We ran r²SCAN on Pt4Bi3Sb5 (space group P1) and found that its average volume per atom is 24.0 Å3/atom.

When KSc22C17 (space group P-1) is calculated with r²SCAN, the average volume per atom is 15.7 Å3/atom.

We ran r²SCAN on KNbSi3O9 (space group P-6c2, No. 188) and found that its average volume per atom is 14.0 Å3/atom.

When Zr5CN4 (space group P63/mmc) is calculated with r²SCAN, the average volume per atom is 12.3 Å3/atom.

When TmCuO2 (space group P63/mmc, No. 194) is calculated with r²SCAN, the average volume per atom is 14.5 Å3/atom.

When Th2NiPtSn2 (space group P-4m2) is calculated with r²SCAN+rVV10, the average volume per atom is 24.6 Å3/atom.

We ran r²SCAN+rVV10 on PbAlVO5 (space group P31, No. 144) and found that its average volume per atom is 14.7 Å3/atom.

We ran r²SCAN+rVV10 on chalcopyrite lithium selenogallate and found that its average volume per atom is 23.0 Å3/atom. Experiment gives LiGaSe2 (Pna21) a volume of 22.98 Å³/atom (diffraction).